Calculated properties

At the r²SCAN level, ZrRuZn4 [F-43m, #216] shows a volume per atom of 14 Å^3/atom.
According to r²SCAN, YMn2B6 (121) [Immm, #71] has a specific surface energy of 2.2 J/m2.
At the r²SCAN level, Si2C6H18S [C2/c, #15] shows a magnetization M of 0.0 μB/atom.
At the r²SCAN level, Zr6Co7Al16 [Fm-3m] shows a bulk modulus of 138 GPa.
According to r2SCAN+DMFT at 600 K with a fixed double counting, paramagnetic, Fe5Ga2Si [C2/m, #12] (double counting: fixed, bands: r2scan, kelvin: 600) has a DMFT bandgap Eg in the PM phase of 0.0 eV, a maximum persistent local magnetic moment along one axis in the paramagnetic state (DMFT) of 2.08 Bohr magnetons and a largest instantaneous local magnetic moment along one axis from DMFT of 2.48 Bohr magnetons.
At the PBEsol+DMFT at 600 K with a fixed double counting, paramagnetic level, TaMn [Pm-3m] shows a DMFT bandgap Eg in the PM phase of 0.0 eV, an effective mass enhancement from dynamical mean-field theory of 1.17, a DMFT Sommerfeld coefficient Cel/T per formula unit of 1.3 mJ/(mol K²), a largest instantaneous local magnetic moment along one axis from DMFT of 1.75 Bohr magnetons and a maximum persistent local magnetic moment along one axis in the paramagnetic state (DMFT) of 0.06 Bohr magnetons.
At the r²SCAN level, Th2Zn17-type Sm2Fe15Al2 (remark: 4f levels left out) shows a calculated Eg of 0.0 eV.
According to r²SCAN, colquiriite-type LiCaCoF6 (10-12) (spin-paired calculation) has a specific surface energy of 0.8 J/m2.
According to r²SCAN, the (10-10) surface of Sr3MgTa2O9 [P-3m1] has a specific surface energy of 1.3 J/m2.
At the r²SCAN level, ThCu5Hg [Pnma, #62] shows a bulk modulus of 125 GPa.
At the HSE level, Al3CrO6 [R3, #146] shows a calculated smallest direct gap of 5.50 eV.
According to derived from G0W0 from HSE06, KTaOCl4 [C2] has a G0W0 correction to the HSE06 band gap of 1.57 eV.
At the r²SCAN level, L21 Ni2MnSn shows a volume per atom of 14 Å^3/atom. Experiment gives it a volume of 13.91 Å³/atom (diffraction).
According to r²SCAN, CrVS3 [R-3, #148] has a ρ_calc of 3.82 g/cc, an energy above the convex hull of competing phases of 40 meV/atom and an E_coh of 4.50 eV/atom.
At the AFQMC on cohesion (against r2SCAN) level, NaBC [P6_3/mmc, #194] shows a ΔE_coh (AFQMC − DFT) of -0.12 eV/atom.
According to r²SCAN, CaCd2Al [Cmcm] has a bulk modulus of 52 GPa.
At the r²SCAN level, the (10-11) surface of Fe5Si3 [P63/mcm] shows a workfunction of 4.5 eV.
According to derived from G0W0 from HSE06, Tl2LaBr5 [Pnma] has a G0W0 correction to the HSE06 band gap of 1.31 eV.
At the r²SCAN level, Cs4KHg3F12 [Im-3m, #229] shows a ρ_calc of 5.84 g/cc, an energy above the convex hull of competing phases of -14 meV/atom, an E_coh of 3.07 eV/atom and a DOS at EF of 0.30 per eV per atom.
At the AFQMC on the volume (with the RPA's size correction) level, CdBeSi2N4 [I-4, #82] shows a B_AFQMC of 208 GPa, an AFQMC equilibrium volume of 10.12 Å^3/atom and a relative change in cell volume on going from DFT to auxiliary-field QMC of 0.2 %.
At the r²SCAN level, Na4RuO4 [I4/m, #87] shows a bulk modulus of 54 GPa.
According to AFQMC on the volume (with the RPA's size correction), KInO2 [R-3m, #166] has a B_AFQMC of 102.3 GPa, an AFQMC equilibrium volume of 14.31 Å^3/atom and a relative change in cell volume on going from DFT to auxiliary-field QMC of 0.1 %.
According to r²SCAN, Ti3MnB4 [Pm, #6] has a volume per atom of 10 Å^3/atom.
According to r2SCAN+rVV10, the (101) surface of Zn2GeSiP4 [I-4] has a specific surface energy of 1.1 J/m2.
According to HSE, zinc blende BePo has a calculated Eg of 2.2 eV.
At the HSE level, AlTeI [P21/c] shows a calculated Eg of 3.3 eV.
According to r2SCAN+rVV10, K2Ag2HfTe4 (010) [C222, #21] (remark: may be polar) has a specific surface energy of 0.7 J/m2.
At the r²SCAN level, Mg2AgCd8 [P4/mmm, #123] shows a modulus of rigidity (G) of 12 GPa and a Young's modulus (Y) of 34 GPa.
According to r2SCAN+rVV10, La3Pt3Bi4 [I-43d] has a magnetization M of 0.0 μB/atom.
According to r²SCAN, Mn3Co4Al (112) [I4/mmm, #139] has a specific surface energy of 2.3 J/m2.
According to r2SCAN+rVV10, NaHoCl4 [P2/c] has an E_f of -2.5 eV/atom.
At the r²SCAN level, Cu6Al5 [Cm, #8] shows an E_f of -0.1 eV/atom.